Relaxed structures from a DFT study of Mn on Si's site in Si3N4 (P63/m)

They can include metastable forms and reference structures, such as a clean host or a free molecule. Learned potentials proposed many of the starting structures, and made any amorphous part.

A periodic cell (MnN48Si35, charge -3, atomic moments summing to 3.8 μB), relaxed in r2SCAN with forces of up to 0.16 eV/Å left:
84
Lattice="3.8028 -6.5866 5.8122 -7.6055 0 5.8122 -3.8028 -6.5866 -5.8122" pbc="T T T"
N -2.798 -8.718 -2.181
N -6.271 -6.411 -2.205
N -2.367 -4.582 -2.156
Si -3.973 -3.925 -2.089
N -1.13 -10.984 -1.07
Si -6.21 -5.444 -0.777
Si -3.585 -9.267 -0.724
N -5.18 -8.551 -0.736
N -9.003 -6.8 -0.747
N -1.424 -6.767 -0.736
Si -1.557 -5.055 -0.722
N -1.372 -2.003 -0.728
N -4.773 -4.481 -0.641
Mn -0.567 -10.624 0.727
N -7.597 -8.772 0.69
N -2.809 -8.7 0.722
N -0.001 -8.638 0.737
Si -6.006 -8.094 0.718
Si -8.977 -7.717 0.723
Si -1.363 -7.716 0.733
N -6.211 -6.378 0.722
N -2.381 -4.602 0.749
Si -2.235 -1.587 0.724
Si -3.996 -3.97 0.769
N -3.825 -2.263 0.75
Si -2.386 -11.96 2.062
N -3.83 -10.968 2.149
Si -9.201 -5.05 2.15
Si -5.384 -11.659 2.169
Si -3.583 -9.27 2.168
N -5.171 -8.539 2.175
N -8.99 -6.791 2.189
N -1.438 -6.772 2.207
Si -6.23 -5.439 2.182
Si 1.435 -5.428 2.218
Si -1.551 -5.059 2.2
N -4.799 -4.463 2.204
N -7.58 -4.384 2.21
N 0.037 -4.385 2.193
Si -7.403 -2.672 2.182
Si 0.223 -2.668 2.187
N -1.38 -2.012 2.178
N -1.099 -11.044 2.521
Si -7.779 -10.482 3.548
N -6.197 -11.191 3.606
N -7.584 -8.759 3.578
N -2.797 -8.74 3.63
Si -6.002 -8.1 3.638
Si 1.584 -8.088 3.635
Si -1.372 -7.752 3.635
Si -8.973 -7.736 3.638
N -6.185 -6.375 3.645
N 1.37 -6.394 3.644
N -2.414 -4.614 3.638
Si -3.995 -3.922 3.623
N -6.578 -2.176 3.634
N -3.802 -2.215 3.608
Si -2.218 -1.507 3.621
Si -5.169 -1.155 3.624
N 0.007 -8.785 3.706
Si -5.39 -11.639 5.103
N -3.771 -10.973 5.052
Si -3.595 -9.264 5.078
N -5.165 -8.54 5.087
N -1.432 -6.805 5.093
Si -6.193 -5.43 5.103
Si -1.582 -5.077 5.09
N -7.568 -4.386 5.114
N -4.805 -4.399 5.055
N -0.034 -4.381 5.084
Si -7.385 -2.669 5.088
Si 1.419 -5.367 5.186
N -6.142 -11.239 6.531
N -2.785 -8.774 6.539
Si -6.048 -8.103 6.547
Si -1.371 -7.764 6.536
N 1.301 -6.505 6.528
N -6.114 -6.346 6.55
N -2.432 -4.626 6.524
Si -3.996 -3.902 6.493
N -6.58 -2.158 6.541
N -4.792 -4.386 7.906
N -5.166 -8.541 8
N -1.429 -6.806 7.979

A periodic cell (MnN48Si35, charge +3), relaxed in HSE06 with forces of up to 0.23 eV/Å left:
84
Lattice="3.8028 -6.5866 5.8122 -7.6055 0 5.8122 -3.8028 -6.5866 -5.8122" pbc="T T T"
N -2.777 -8.782 -2.176
N -6.177 -6.374 -2.184
N -2.429 -4.619 -2.164
N -0.995 -10.997 -0.74
Si -3.605 -9.259 -0.731
N -5.179 -8.55 -0.725
N -9.023 -6.787 -0.725
N -1.407 -6.795 -0.721
Si -6.207 -5.43 -0.726
Si -1.593 -5.066 -0.703
N -4.823 -4.392 -0.713
N -1.376 -1.98 -0.728
Mn -0.24 -10.538 0.729
N -7.605 -8.776 0.731
N -2.782 -8.784 0.726
N -0.007 -8.824 0.72
Si -6.008 -8.101 0.722
Si -8.991 -7.747 0.726
Si -1.437 -7.718 0.732
N -6.201 -6.374 0.725
N -2.428 -4.615 0.735
Si -4.009 -3.906 0.744
N -3.8 -2.192 0.726
Si -2.201 -1.536 0.73
Si -2.472 -12.049 2.177
Si -5.399 -11.657 2.156
N -3.804 -10.971 2.181
N -1.001 -10.992 2.195
Si -3.604 -9.249 2.182
N -5.186 -8.554 2.18
N -9.026 -6.791 2.179
N -1.402 -6.791 2.177
Si -6.203 -5.435 2.18
Si 1.385 -5.425 2.176
Si -9.173 -5.079 2.236
Si -1.59 -5.058 2.185
N -7.603 -4.394 2.187
N -4.828 -4.396 2.185
N 0.007 -4.397 2.175
Si -7.38 -2.672 2.183
Si 0.211 -2.682 2.18
N -1.37 -1.976 2.181
N -6.227 -11.198 3.617
Si -7.79 -10.48 3.573
N -7.609 -8.769 3.648
N -2.78 -8.769 3.629
N 0.006 -8.767 3.597
Si -6.003 -8.09 3.627
Si 1.608 -8.1 3.638
Si -9.014 -7.74 3.642
Si -1.39 -7.731 3.631
N -6.197 -6.378 3.635
N 1.444 -6.374 3.633
N -2.426 -4.614 3.633
Si -4.008 -3.913 3.631
N -6.591 -2.174 3.634
N -3.805 -2.185 3.641
Si -2.199 -1.523 3.63
Si -5.196 -1.157 3.622
Si -0.181 -10.469 3.688
Si -5.363 -11.661 5.031
N -3.799 -10.977 5.085
Si -3.578 -9.26 5.082
N -5.188 -8.581 5.087
N -1.397 -6.79 5.083
Si 1.329 -5.462 5.088
Si -6.217 -5.428 5.084
Si -1.596 -5.065 5.078
N -7.604 -4.394 5.078
N -4.824 -4.402 5.078
N 0.003 -4.388 5.088
Si -7.394 -2.672 5.088
N -6.239 -11.212 6.538
N -2.788 -8.759 6.539
Si -5.972 -8.095 6.541
Si -1.375 -7.738 6.534
N -6.192 -6.39 6.537
N 1.428 -6.386 6.539
N -2.427 -4.609 6.529
Si -4.012 -3.911 6.519
N -6.584 -2.177 6.539
N -5.183 -8.584 7.989
N -1.4 -6.789 7.989
N -4.82 -4.399 7.974

A periodic cell (MnN48Si35, charge +3), relaxed in HSE06 with forces of up to 0.18 eV/Å left:
84
Lattice="3.8028 -6.5866 5.8122 -7.6055 0 5.8122 -3.8028 -6.5866 -5.8122" pbc="T T T"
N -2.775 -8.778 -2.178
Si -5.951 -8.077 -2.171
N -6.188 -6.369 -2.174
N -2.429 -4.624 -2.168
N -1.012 -11.02 -0.764
Si -3.584 -9.27 -0.731
N -5.16 -8.551 -0.725
N -9.035 -6.778 -0.728
N -1.41 -6.795 -0.728
Si -6.213 -5.419 -0.718
Si -1.597 -5.069 -0.713
N -4.821 -4.388 -0.707
N -1.387 -1.977 -0.724
N -7.604 -8.779 0.632
Mn -0.22 -10.495 0.723
N -2.78 -8.78 0.728
N 0.006 -8.767 0.717
Si -5.988 -8.087 0.716
Si -9.015 -7.735 0.715
Si -1.444 -7.705 0.729
N -6.191 -6.373 0.725
N -2.426 -4.62 0.734
Si -4.006 -3.921 0.747
Si -2.199 -1.523 0.736
N -3.799 -2.196 0.797
Si -2.458 -12.038 2.175
Si -5.396 -11.651 2.164
N -3.805 -10.972 2.182
N -1.013 -11.02 2.213
Si -3.6 -9.255 2.183
N -5.19 -8.561 2.172
N -9.018 -6.801 2.171
N -1.406 -6.791 2.181
Si -6.218 -5.44 2.182
Si 1.386 -5.423 2.177
Si -9.188 -5.084 2.219
Si -1.584 -5.063 2.182
N -7.608 -4.394 2.182
N -4.827 -4.406 2.19
N 0.005 -4.394 2.176
Si -7.388 -2.671 2.177
Si 0.217 -2.683 2.183
N -1.369 -1.971 2.188
N -6.226 -11.194 3.617
Si -7.799 -10.493 3.588
N -7.605 -8.775 3.634
N -2.779 -8.769 3.627
N 0.005 -8.779 3.603
Si -6 -8.094 3.627
Si 1.609 -8.099 3.629
Si -9.005 -7.741 3.632
Si -1.391 -7.737 3.632
N -6.203 -6.382 3.631
N 1.423 -6.379 3.627
N -2.419 -4.625 3.637
Si -4.007 -3.978 3.636
N -6.598 -2.177 3.636
Si -5.245 -1.125 3.634
Si -0.191 -10.493 3.672
N -3.801 -2.192 3.68
Si -5.38 -11.646 5.047
N -3.802 -10.971 5.096
Si -3.579 -9.251 5.083
N -5.174 -8.56 5.08
N -1.389 -6.803 5.088
Si 1.349 -5.463 5.086
Si -6.232 -5.436 5.078
Si -1.585 -5.078 5.086
N -7.612 -4.394 5.073
N -4.829 -4.419 5.077
N 0.005 -4.395 5.091
Si -7.407 -2.676 5.089
N -6.219 -11.194 6.541
N -2.783 -8.763 6.54
Si -5.945 -8.073 6.536
Si -1.388 -7.74 6.545
N -6.187 -6.375 6.536
N 1.41 -6.388 6.541
N -2.427 -4.624 6.53
Si -4.009 -3.938 6.514
N -6.596 -2.176 6.537
N -5.173 -8.565 7.989
N -1.401 -6.79 7.996
N -4.821 -4.393 7.969

A periodic cell (MnN48Si35, charge -3, net moment 4 μB), relaxed in HSE06:
84
Lattice="3.8028 -6.5866 5.8122 -7.6055 0 5.8122 -3.8028 -6.5866 -5.8122" pbc="T T T"
N -2.8 -8.717 -2.18
N -6.276 -6.414 -2.203
N -2.367 -4.581 -2.163
Si -3.976 -3.928 -2.093
N -1.131 -10.995 -1.066
Si -6.208 -5.444 -0.779
Si -3.583 -9.271 -0.723
N -5.176 -8.551 -0.733
N -9.003 -6.798 -0.749
N -1.43 -6.763 -0.733
Si -1.559 -5.05 -0.727
N -1.37 -1.999 -0.73
N -4.771 -4.481 -0.642
Mn -0.562 -10.611 0.726
N -7.597 -8.769 0.692
N -2.807 -8.707 0.724
N 0.005 -8.631 0.737
Si -6.005 -8.095 0.719
Si -8.975 -7.712 0.724
Si -1.359 -7.718 0.731
N -6.209 -6.377 0.721
N -2.379 -4.604 0.748
N -3.822 -2.263 0.75
Si -2.234 -1.588 0.723
Si -3.994 -3.97 0.767
Si -2.391 -11.963 2.068
N -3.834 -10.971 2.149
Si -9.199 -5.05 2.143
Si -5.389 -11.656 2.17
Si -3.582 -9.273 2.171
N -5.169 -8.539 2.176
N -8.99 -6.792 2.194
N -1.445 -6.769 2.2
Si -6.23 -5.442 2.182
Si 1.435 -5.428 2.219
Si -1.551 -5.056 2.202
N -4.799 -4.465 2.203
N -7.578 -4.387 2.213
N 0.038 -4.384 2.194
Si -7.401 -2.675 2.18
Si 0.224 -2.669 2.186
N -1.378 -2.008 2.181
N -1.102 -11.051 2.517
N -6.198 -11.195 3.611
Si -7.782 -10.485 3.552
N -7.586 -8.759 3.584
N -2.796 -8.736 3.631
Si -6.003 -8.104 3.64
Si 1.579 -8.091 3.632
Si -8.973 -7.735 3.642
Si -1.37 -7.748 3.629
N -6.185 -6.377 3.646
N 1.361 -6.398 3.642
N -2.418 -4.613 3.638
Si -3.998 -3.922 3.624
N -6.578 -2.172 3.632
N -3.802 -2.218 3.608
Si -2.22 -1.508 3.625
Si -5.165 -1.155 3.624
N 0.002 -8.787 3.702
N -3.77 -10.975 5.048
Si -5.389 -11.637 5.109
Si -3.592 -9.267 5.079
N -5.162 -8.54 5.088
N -1.432 -6.806 5.092
Si -6.195 -5.432 5.105
Si -1.586 -5.077 5.088
N -7.568 -4.384 5.111
N -4.807 -4.399 5.056
N -0.036 -4.384 5.085
Si -7.383 -2.668 5.087
Si 1.413 -5.372 5.181
N -6.143 -11.24 6.531
N -2.781 -8.77 6.539
Si -6.044 -8.099 6.547
Si -1.366 -7.762 6.536
N 1.311 -6.503 6.529
N -2.434 -4.627 6.523
Si -3.998 -3.899 6.494
N -6.581 -2.151 6.54
N -6.108 -6.343 6.551
N -4.792 -4.384 7.907
N -5.163 -8.541 8
N -1.429 -6.805 7.979

A periodic cell (MnN48Si35, charge +2, net moment 1 μB), relaxed in HSE06 with forces of up to 0.25 eV/Å left:
84
Lattice="3.8028 -6.5866 5.8122 -7.6055 0 5.8122 -3.8028 -6.5866 -5.8122" pbc="T T T"
N -2.771 -8.766 -2.181
Si -5.953 -8.075 -2.174
N -6.2 -6.373 -2.171
N -2.42 -4.615 -2.164
N -1.014 -11.011 -0.784
Si -3.575 -9.267 -0.733
N -5.157 -8.552 -0.728
N -9.032 -6.772 -0.731
N -1.404 -6.79 -0.732
Si -6.224 -5.42 -0.718
Si -1.583 -5.059 -0.715
N -4.82 -4.401 -0.706
N -1.378 -1.972 -0.719
N -7.603 -8.775 0.623
Mn -0.236 -10.454 0.725
N -2.77 -8.778 0.726
N 0.011 -8.749 0.718
Si -5.987 -8.088 0.714
Si -9.011 -7.724 0.714
Si -1.431 -7.7 0.726
N -6.2 -6.376 0.726
N -2.423 -4.617 0.735
Si -4.008 -3.928 0.745
Si -2.19 -1.513 0.737
N -3.798 -2.194 0.812
Si -2.439 -12.027 2.181
Si -5.386 -11.64 2.167
N -3.797 -10.97 2.176
N -1.015 -11.015 2.234
Si -3.589 -9.257 2.182
N -5.177 -8.555 2.167
N -9.02 -6.787 2.167
N -1.401 -6.791 2.184
Si -6.234 -5.436 2.181
Si 1.386 -5.428 2.176
Si -9.193 -5.064 2.207
Si -1.577 -5.061 2.18
N -7.609 -4.389 2.175
N -4.826 -4.414 2.189
N 0.01 -4.389 2.181
Si -7.392 -2.676 2.178
Si 0.227 -2.678 2.18
N -1.363 -1.968 2.188
N -6.22 -11.186 3.613
Si -7.797 -10.487 3.588
N -7.602 -8.769 3.588
N -2.78 -8.76 3.631
Si -6.006 -8.097 3.62
Si 1.601 -8.102 3.638
Si -8.99 -7.734 3.622
Si -1.381 -7.739 3.64
N -6.204 -6.38 3.629
N 1.417 -6.38 3.625
N -2.415 -4.617 3.633
Si -4.01 -3.976 3.635
N -6.591 -2.177 3.634
Si -5.238 -1.12 3.634
Si -0.19 -10.491 3.672
N 0.005 -8.775 3.655
N -3.8 -2.193 3.657
Si -5.389 -11.635 5.053
N -3.804 -10.969 5.089
Si -3.583 -9.253 5.084
N -5.174 -8.555 5.074
N -1.396 -6.794 5.092
Si -6.233 -5.436 5.079
Si 1.368 -5.449 5.081
Si -1.579 -5.069 5.086
N -7.601 -4.389 5.089
N -4.824 -4.422 5.078
N 0.009 -4.39 5.087
Si -7.398 -2.676 5.09
N -6.229 -11.183 6.537
N -2.783 -8.758 6.541
Si -5.944 -8.078 6.535
Si -1.392 -7.732 6.546
N -6.189 -6.378 6.536
N 1.421 -6.379 6.541
N -2.419 -4.609 6.53
Si -4.008 -3.934 6.516
N -6.586 -2.174 6.536
N -5.175 -8.558 7.995
N -1.405 -6.784 7.995
N -4.816 -4.402 7.966

A periodic cell (MnN48Si35, charge +3), relaxed in HSE06 with forces of up to 0.16 eV/Å left:
84
Lattice="3.8028 -6.5866 5.8122 -7.6055 0 5.8122 -3.8028 -6.5866 -5.8122" pbc="T T T"
N -2.776 -8.779 -2.175
Si -5.945 -8.072 -2.182
N -6.179 -6.365 -2.177
N -2.43 -4.624 -2.17
N -1.013 -11.028 -0.742
Si -3.595 -9.27 -0.731
N -5.175 -8.559 -0.73
N -9.019 -6.788 -0.734
N -1.419 -6.786 -0.724
Si -6.21 -5.421 -0.715
Si -1.592 -5.057 -0.71
N -4.819 -4.381 -0.717
N -1.395 -1.982 -0.726
Mn -0.194 -10.526 0.726
N -7.605 -8.779 0.656
N -2.794 -8.773 0.729
N 0.007 -8.762 0.715
Si -6.005 -8.095 0.718
Si -8.999 -7.744 0.717
Si -1.465 -7.694 0.728
N -6.189 -6.378 0.724
N -2.426 -4.61 0.735
Si -4.009 -3.925 0.746
Si -2.194 -1.527 0.738
N -3.801 -2.196 0.813
Si -2.469 -12.043 2.171
Si -5.401 -11.645 2.16
N -3.807 -10.972 2.179
N -1.016 -11.02 2.195
Si -3.613 -9.255 2.183
N -5.203 -8.564 2.181
N -9.009 -6.808 2.179
N -1.408 -6.787 2.178
Si -6.226 -5.441 2.178
Si 1.39 -5.416 2.181
Si -9.17 -5.092 2.229
Si -1.582 -5.057 2.18
N -7.609 -4.395 2.175
N -4.829 -4.416 2.185
N 0.007 -4.393 2.182
Si -7.386 -2.682 2.175
Si 0.225 -2.682 2.178
N -1.36 -1.973 2.185
N -6.229 -11.2 3.622
Si -7.797 -10.493 3.6
N -2.784 -8.769 3.625
N 0.002 -8.773 3.568
Si -6.001 -8.088 3.64
Si 1.613 -8.099 3.624
Si -9.008 -7.738 3.644
Si -1.399 -7.735 3.627
N -6.204 -6.378 3.632
N 1.43 -6.378 3.628
N -2.42 -4.627 3.634
Si -4.011 -3.987 3.63
N -6.602 -2.177 3.635
N -3.8 -2.194 3.615
Si -5.251 -1.126 3.625
Si -0.187 -10.488 3.664
N -7.608 -8.776 3.704
Si -5.364 -11.658 5.038
N -3.797 -10.975 5.086
Si -3.576 -9.258 5.085
N -5.166 -8.56 5.083
N -1.381 -6.806 5.087
Si 1.336 -5.467 5.088
Si -6.235 -5.425 5.078
Si -1.59 -5.079 5.085
N -7.61 -4.389 5.084
N -4.829 -4.407 5.077
N 0 -4.395 5.09
Si -7.406 -2.677 5.091
N -6.214 -11.211 6.541
N -2.779 -8.766 6.539
Si -5.923 -8.058 6.535
Si -1.392 -7.738 6.546
N -6.182 -6.368 6.539
N 1.404 -6.393 6.539
N -2.431 -4.62 6.527
Si -4.01 -3.92 6.518
N -6.59 -2.172 6.535
N -5.17 -8.565 7.987
N -1.406 -6.782 7.993
N -4.818 -4.384 7.981

A periodic cell (MnN48Si35, charge +3), relaxed in DD-RSH-CAM with forces of up to 0.13 eV/Å left:
84
Lattice="3.8028 -6.5866 5.8122 -7.6055 0 5.8122 -3.8028 -6.5866 -5.8122" pbc="T T T"
N -2.781 -8.776 -2.18
N -6.193 -6.374 -2.176
N -2.428 -4.623 -2.172
N -1 -10.995 -0.749
Si -3.599 -9.254 -0.731
N -5.18 -8.55 -0.725
N -9.005 -6.798 -0.73
N -1.409 -6.8 -0.73
Si -6.207 -5.427 -0.724
Si -1.603 -5.08 -0.718
N -4.818 -4.4 -0.711
N -1.381 -1.969 -0.727
Mn -0.229 -10.487 0.726
N -7.603 -8.781 0.702
N -2.794 -8.774 0.727
N -0.014 -8.774 0.72
Si -5.998 -8.093 0.722
Si -9.004 -7.743 0.724
Si -1.437 -7.718 0.73
N -6.202 -6.372 0.73
N -2.424 -4.62 0.727
Si -4.005 -3.918 0.741
Si -2.199 -1.519 0.73
N -3.801 -2.196 0.753
Si -2.442 -12.038 2.178
Si -5.393 -11.664 2.169
N -3.799 -10.973 2.182
N -1.007 -10.994 2.199
Si -3.601 -9.248 2.182
N -5.185 -8.554 2.177
N -9.013 -6.804 2.178
N -1.412 -6.795 2.181
Si -6.202 -5.436 2.184
Si 1.395 -5.429 2.178
Si -9.206 -5.092 2.205
Si -1.593 -5.071 2.178
N -7.607 -4.392 2.197
N -4.819 -4.409 2.189
N 0.006 -4.395 2.16
Si -7.4 -2.651 2.18
Si 0.209 -2.671 2.178
N -1.372 -1.966 2.182
N -6.22 -11.207 3.624
Si -7.787 -10.49 3.59
N -7.601 -8.774 3.616
N -2.785 -8.773 3.633
N 0.003 -8.772 3.628
Si -6.006 -8.095 3.627
Si 1.597 -8.096 3.635
Si -9.001 -7.748 3.633
Si -1.388 -7.74 3.633
N -6.194 -6.377 3.633
N 1.427 -6.372 3.631
N -2.415 -4.615 3.633
Si -3.999 -3.933 3.634
N -6.593 -2.175 3.631
N -3.802 -2.195 3.642
Si -2.19 -1.511 3.632
Si -5.202 -1.154 3.627
Si -0.187 -10.478 3.671
Si -5.391 -11.669 5.067
N -3.804 -10.979 5.104
Si -3.593 -9.252 5.085
N -5.188 -8.567 5.081
N -1.405 -6.799 5.086
Si 1.361 -5.451 5.086
Si -6.206 -5.437 5.086
Si -1.591 -5.077 5.082
N -7.602 -4.391 5.072
N -4.816 -4.411 5.081
N 0.005 -4.388 5.081
Si -7.403 -2.653 5.085
N -6.218 -11.223 6.541
N -2.789 -8.767 6.539
Si -5.98 -8.09 6.538
Si -1.387 -7.741 6.537
N -6.193 -6.379 6.536
N 1.415 -6.378 6.54
N -2.417 -4.614 6.536
Si -4.002 -3.931 6.526
N -6.589 -2.178 6.534
N -5.186 -8.563 7.991
N -1.401 -6.797 7.991
N -4.81 -4.406 7.976

A periodic cell (MnN48Si35, charge +3, net moment 2 μB), relaxed in DD-RSH-CAM:
84
Lattice="3.8028 -6.5866 5.8122 -7.6055 0 5.8122 -3.8028 -6.5866 -5.8122" pbc="T T T"
N -2.786 -8.775 -2.179
Si -5.926 -8.056 -2.173
N -2.43 -4.623 -2.166
N -6.213 -6.371 -2.147
N -1.046 -11.008 -0.87
Si -3.592 -9.288 -0.736
N -5.168 -8.559 -0.727
N -9.016 -6.795 -0.735
N -1.417 -6.797 -0.73
Si -6.203 -5.418 -0.698
Si -1.591 -5.071 -0.728
N -4.81 -4.388 -0.67
N -1.397 -1.966 -0.727
N -7.602 -8.783 0.629
Mn -0.293 -10.555 0.724
N -2.794 -8.79 0.73
N -0.005 -8.734 0.718
Si -6.004 -8.112 0.718
Si -9 -7.756 0.708
Si -1.497 -7.683 0.73
N -6.185 -6.386 0.735
N -2.397 -4.614 0.731
Si -2.188 -1.488 0.741
Si -3.978 -3.915 0.754
N -3.786 -2.188 0.838
N 0.016 -4.387 2.145
Si -2.442 -12.018 2.207
Si -5.393 -11.646 2.168
N -3.809 -10.98 2.205
Si -3.608 -9.272 2.193
N -5.191 -8.565 2.175
N -9.017 -6.825 2.177
N -1.421 -6.798 2.185
Si -6.145 -5.485 2.183
Si 1.403 -5.409 2.171
Si -9.278 -5.137 2.203
Si -1.562 -5.065 2.18
N -7.609 -4.4 2.198
N -4.799 -4.423 2.189
Si 0.222 -2.676 2.175
N -1.358 -1.952 2.186
N -1.05 -11.007 2.322
N -6.21 -11.194 3.621
Si -7.795 -10.5 3.573
N -2.796 -8.77 3.641
N -0.003 -8.78 3.605
Si -6.008 -8.111 3.627
Si 1.579 -8.088 3.634
Si -8.999 -7.765 3.637
Si -1.398 -7.75 3.638
N -6.185 -6.387 3.631
N 1.394 -6.38 3.606
N -2.4 -4.633 3.633
Si -3.983 -4.003 3.631
N -6.604 -2.161 3.627
N -3.794 -2.197 3.614
Si -5.248 -1.107 3.624
Si -0.209 -10.493 3.693
N -7.599 -8.779 3.665
N -7.601 -4.386 4.973
Si -5.395 -11.66 5.067
Si -3.589 -9.256 5.094
N -5.177 -8.556 5.083
N -1.394 -6.813 5.091
Si -6.21 -5.423 5.064
Si 1.367 -5.443 5.059
Si -1.576 -5.088 5.091
N -4.81 -4.409 5.063
N 0 -4.404 5.085
Si -7.417 -2.655 5.081
N -3.802 -10.976 5.192
N -6.219 -11.24 6.542
N -2.785 -8.758 6.547
Si -5.927 -8.039 6.526
Si -1.378 -7.738 6.547
N -6.186 -6.353 6.521
N 1.436 -6.352 6.544
N -2.415 -4.621 6.526
Si -3.992 -3.925 6.506
N -6.596 -2.182 6.523
N -4.802 -4.393 7.943
Si -3.598 -9.182 7.989
N -5.189 -8.544 7.987
N -1.409 -6.787 7.989

A periodic cell (MnN48Si35, charge +2, net moment 1 μB), relaxed in DD-RSH-CAM with forces of up to 0.12 eV/Å left:
84
Lattice="3.8028 -6.5866 5.8122 -7.6055 0 5.8122 -3.8028 -6.5866 -5.8122" pbc="T T T"
N -2.782 -8.783 -2.168
N -6.21 -6.4 -2.159
N -2.415 -4.613 -2.178
Si -3.99 -3.909 -2.093
N -1.1 -11.059 -0.896
Si -3.618 -9.255 -0.726
N -5.185 -8.548 -0.716
N -9.001 -6.817 -0.737
N -1.442 -6.769 -0.729
Si -6.188 -5.433 -0.712
Si -1.579 -5.039 -0.707
N -4.792 -4.415 -0.673
N -1.385 -1.963 -0.742
Mn -0.188 -10.504 0.722
N -7.6 -8.776 0.739
N -2.788 -8.776 0.733
N 0.023 -8.61 0.726
Si -6.019 -8.093 0.733
Si -8.982 -7.754 0.728
Si -1.478 -7.656 0.732
N -6.189 -6.372 0.736
N -2.404 -4.593 0.741
N -3.791 -2.191 0.707
Si -2.203 -1.521 0.723
Si -3.989 -3.904 0.76
Si -2.539 -12.067 2.207
N -3.841 -10.967 2.171
Si -3.62 -9.253 2.188
N -5.196 -8.552 2.191
N -9.006 -6.819 2.199
N -1.437 -6.767 2.189
Si -6.185 -5.427 2.184
Si 1.396 -5.395 2.172
Si -9.106 -5.111 2.248
Si -1.577 -5.035 2.192
N -7.567 -4.383 2.201
N -4.799 -4.407 2.19
N 0.014 -4.377 2.188
Si -7.374 -2.669 2.177
Si 0.208 -2.664 2.176
N -1.372 -1.959 2.18
N -1.102 -11.062 2.347
Si -7.792 -10.483 3.546
N -0.011 -8.791 3.549
N -6.234 -11.224 3.627
N -2.777 -8.775 3.624
Si -6.007 -8.084 3.644
Si 1.595 -8.114 3.612
Si -1.394 -7.734 3.621
N -6.193 -6.37 3.638
N 1.385 -6.399 3.601
N -2.417 -4.601 3.636
Si -3.998 -3.902 3.628
N -6.591 -2.161 3.628
N -3.797 -2.196 3.618
Si -2.212 -1.536 3.637
Si -5.178 -1.172 3.618
N -7.607 -8.779 3.724
Si -9.008 -7.75 3.656
Si -5.307 -11.703 5.015
N -3.765 -10.974 5.056
Si -3.572 -9.261 5.084
N -5.167 -8.558 5.088
N -1.389 -6.796 5.075
Si 1.268 -5.482 5.055
Si -6.209 -5.39 5.068
Si -1.612 -5.071 5.081
N -7.6 -4.374 5.083
N -4.819 -4.377 5.061
N -0.026 -4.381 5.097
Si -7.397 -2.657 5.081
N -6.06 -11.301 6.538
N -2.776 -8.759 6.534
Si -5.907 -7.995 6.531
Si -1.368 -7.746 6.529
N 1.406 -6.372 6.536
N -6.128 -6.312 6.527
N -2.444 -4.631 6.524
Si -4.008 -3.899 6.502
N -6.593 -2.158 6.536
N -4.812 -4.379 7.946
N -5.17 -8.558 7.974
N -1.388 -6.797 7.982
Si -1.619 -5.083 7.964

A periodic cell (MnN48Si35, charge +1, net moment 2 μB), relaxed in DD-RSH-CAM with forces of up to 0.14 eV/Å left:
84
Lattice="3.8028 -6.5866 5.8122 -7.6055 0 5.8122 -3.8028 -6.5866 -5.8122" pbc="T T T"
N -2.793 -8.763 -2.176
N -6.222 -6.396 -2.161
N -2.411 -4.608 -2.159
Si -4.003 -3.925 -2.123
N -1.047 -11.018 -0.867
Si -3.608 -9.279 -0.736
N -5.18 -8.561 -0.723
N -9.018 -6.803 -0.733
N -1.422 -6.786 -0.723
Si -6.213 -5.437 -0.717
Si -1.579 -5.048 -0.711
N -4.813 -4.411 -0.682
N -1.381 -1.966 -0.735
Mn -0.249 -10.547 0.726
N -7.602 -8.777 0.736
N -2.794 -8.782 0.728
N 0.004 -8.727 0.725
Si -6.013 -8.103 0.727
Si -8.988 -7.746 0.725
Si -1.495 -7.675 0.73
N -6.193 -6.381 0.734
N -2.415 -4.613 0.739
N -3.794 -2.193 0.712
Si -2.205 -1.51 0.725
Si -4.001 -3.909 0.75
Si -2.439 -12.035 2.203
Si -5.396 -11.667 2.161
N -3.81 -10.989 2.175
Si -3.608 -9.28 2.19
N -5.182 -8.557 2.184
N -9.015 -6.804 2.189
N -1.424 -6.788 2.183
Si -6.213 -5.432 2.18
Si 1.393 -5.408 2.179
Si -9.178 -5.085 2.215
Si -1.58 -5.048 2.19
N -7.6 -4.396 2.186
N -4.817 -4.409 2.188
N 0.009 -4.383 2.181
Si -7.38 -2.685 2.182
Si 0.206 -2.665 2.177
N -1.378 -1.966 2.18
N -1.045 -11.027 2.318
N -6.218 -11.202 3.612
Si -7.8 -10.503 3.577
N -2.788 -8.769 3.63
N 0.001 -8.788 3.569
Si -6.007 -8.09 3.632
Si 1.593 -8.1 3.626
Si -9 -7.75 3.638
Si -1.39 -7.75 3.632
N -6.195 -6.373 3.636
N 1.383 -6.388 3.609
N -2.422 -4.618 3.633
Si -4.004 -3.911 3.628
N -6.587 -2.177 3.631
N -3.801 -2.201 3.628
Si -2.215 -1.526 3.638
Si -5.181 -1.165 3.626
N -7.601 -8.776 3.696
Si -5.376 -11.674 5.048
N -3.797 -10.983 5.082
Si -3.579 -9.274 5.085
N -5.166 -8.548 5.084
N -1.403 -6.805 5.08
Si -6.214 -5.408 5.074
Si 1.365 -5.444 5.063
Si -1.594 -5.079 5.081
N -7.598 -4.383 5.092
N -4.813 -4.403 5.071
N -0.007 -4.403 5.083
Si -7.396 -2.663 5.084
N -6.176 -11.218 6.539
N -2.784 -8.769 6.538
Si -5.902 -8.037 6.536
Si -1.377 -7.75 6.535
N -6.175 -6.355 6.531
N 1.427 -6.367 6.536
N -2.426 -4.625 6.526
Si -4.001 -3.906 6.511
N -6.593 -2.166 6.538
N -4.81 -4.398 7.949
N -5.167 -8.552 7.988
N -1.404 -6.802 7.984
